DFT results

Q: What does SevenNet-0 (machine-learned potential) give for a substitutional lead impurity at the titanium site in TiAlO3 in No. 148 (1 out of 8)?
A: The ΔE_sub is 4.80 eV.

Q: What does DFT (PBEsol) give for a neutral Nb vacancy (next to 1 C and 5 N) in Nb5CN4 in I4/m (30-atom cell)?
A: The average displacement of first-nearest-neighbor atoms away from the defect site is -0.012 Å and the largest atomic shift in the host crystal is 0.158 Å.

Task: estimate the PW91 result for GaAs(110) surface (18.1 Å thin film) (remark: doubtful: it includes the strain energy of another functional's geometry).
Answer: surface energy 0.61 J m-2
When the (110) surface of GaAs (F-43m) is measured, the surface energy is 0.87 J/m² ((110) face, fracture energy, fracture experiments).

Q: What does DFT (PBEsol) give for CsCl-type CoFe(110) surface (4.0 Å thin film)?
A: The surface energy is 2.61 J m-2.

Q: What does DFT (PBE) give for MgHf2O5(001) surface in No. 63 (10.5 Å thin film)?
A: The calculated E_gap is 3.56 eV.

Q: What does DFT (PBE) give for Al4As3P in P-43m?
A: The average volume per atom is 22.8 Å³/atom.

Task: estimate the r²SCAN+rVV10 result for Sn substituting for Al (next to 2 Co and 6 Ni) in CoNi2Al3 in P-3m1 (1 in 18).
Answer: ΔE_sub 1.70 eV

Q: What does HSEsol give for In4GaAlAs2P4 in Cm?
A: The calculated E_gap is 1.13 eV.

Q: What does r2SCAN meta-GGA give for 211 MAX phase V2AlC?
A: The unit-cell edge length a is 2.887 Å and the c is 13.12 Å.
Measurements on V2AlC (P63/mmc) find a = 2.911, c = 13.101 Å (single crystal, single-crystal X-ray diffraction).

Task: estimate the DFT (PBEsol) result for neutral antisite zirconium on the titanium sublattice in ordered Zr0.5Ti0.5Si in No. 31 (32-site supercell, all Δμ = 0 relative to the elemental phases).
Answer: formation enthalpy -0.19 eV

Q: What does DFT (PBE) give for a neutral hydrogen interstitial in MoCoSi in No. 216 (supercell size: 24 atoms)?
A: The largest atomic shift in the host crystal is 0.161 Å.

Q: What does DFT (PBE) give for the (100) surface of Hf3Ge2 in P4/mbm (7.1 Å film)?
A: The E_vac − EF is 3.96 eV.

Q: What does WC give for HfTaSi in No. 38 (remark: doubtful: the average over energy may be far from the value at the Fermi level itself, and can even change the other way)?
A: The density of electronic states g(E) within roughly 0.4 eV on either side of the Fermi level is 0.649 states/eV per atom.

Q: What does rev-vdW-DF2 give for a 2D form of Pb3SnO4 in No. 6 (1-layer-thick film)?
A: The ΔEf is -1.23 eV atom⁻¹.

Task: estimate the DFT (PBE) result for Sb2AsNF in No. 12.
Answer: average distance between N and its 3 nearest neighbours 2.152 Å

Q: What does DFT (PBEsol) give for MgCaO2 in No. 166?
A: The ΔEf is -2.85 eV atom⁻¹.

Q: What does PBE+D3(BJ) give for a 2D form of Sn3S2Se4 in No. 8 (1-layer-thick film)?
A: The cleavage energy is 0.35 J m-2.

Task: estimate the rSCAN result for Ni.
Answer: magnetization M 0.73 Bohr magnetons per atom
As measured, it has a saturation moment per atom of 0.6 μB (fcc).

Q: What does DFT (PBE) give for the neutral aluminum vacancy (site 1 of 8) in ScHf3Al12 in No. 99 (supercell size: 32 atoms)?
A: The density of electronic states g(E) within roughly 0.4 eV on either side of the Fermi level is 0.345 states/eV per atom.

Task: estimate the r²SCAN+rVV10 result for a (10-10) slab of ScAgGe (film thickness ~8 Å, plane indexed on the ordered lattice, Au replacing the outermost Ag atoms).
Answer: density of electronic states g(E) within roughly 0.2 eV on either side of the Fermi level 0.470 states/eV per atom

Q: What does DFT (PBEsol) give for Bi2Te3-type In2Te3 in R-3m (remark: doubtful: it includes the strain energy of another functional's geometry)?
A: The ΔEf is -0.23 eV atom⁻¹.
When In2Te3 (F-43m) is measured, the formation enthalpy is -0.411 eV/atom (298 K, combustion calorimetry).

Task: estimate the PET-OMat-S (machine-learned potential) result for ordered Al0.5Ga0.5N(100) surface in No. 115 (11.0 Å thin film).
Answer: surface energy 1.99 J m-2

Q: What does DFT (PBE) give for a neutral hydrogen interstitial in gray selenium (Se) (27-site supercell, all Δμ = 0 relative to the elemental phases) (remark: doubtful: it relaxed to a cell whose proportions differ from the given one's by over 8%)?
A: The formation enthalpy is 0.76 eV.

Task: estimate the r²SCAN+D3(BJ)-ATM result for the (110) surface of vacancy-ordered double perovskite Cs2PtBr6 in Fm-3m (7.5 Å film).
Answer: EA 4.79 eV

Task: estimate the r2SCAN meta-GGA result for TlAlPAs(11-20) surface in No. 156 (6.2 Å thin film).
Answer: ionisation energy 5.40 eV

Task: estimate the WC result for In6AlGaP8 in No. 1.
Answer: electron effective mass 0.07 m0

Q: What does WC give for perovskite MgGeO3(001) surface in No. 62 (9.9 Å thin film)?
A: The calculated E_gap is 1.97 eV.
In the lab, bulk MgGeO3 (Pbca) shows an optical gap of 5.68 eV (polycrystal, 295 K, diffuse reflectance).

Q: What does DFT (PBEsol) give for the neutral oxygen vacancy (site 2 of 4) in HfZrTi2O8 in No. 3 (24-site supercell, all Δμ = 0 relative to the elemental phases)?
A: The formation enthalpy is 5.87 eV.

Q: What does HSE06 hybrid DFT give for a 2D form of AlBN2?
A: The ionisation energy is 6.25 eV.

Task: estimate the PW91 result for the neutral nitrogen vacancy in layered hexagonal AlN (supercell size: 32 atoms) (remark: doubtful: the moment doesn't fit the electron count, so bands are partly filled on this k-mesh).
Answer: total magnetization of the cell 0.625 Bohr magnetons and largest local magnetic moment (spin contribution) 0.134 Bohr magnetons

Task: estimate the HSE06@PBE result for a 2D form of ordered GeSe0.5S0.5 in No. 26 (2L) (remark: doubtful).
Answer: ionisation energy 4.87 eV
When GeSe0.5S0.5 (alloy, Pnma) is measured, the ionisation energy is 5.6 eV (XPS).

Q: What does HSE06 hybrid DFT give for Ti3VO8 in No. 65?
A: The largest local magnetic moment (spin contribution) is 0.790 Bohr magnetons.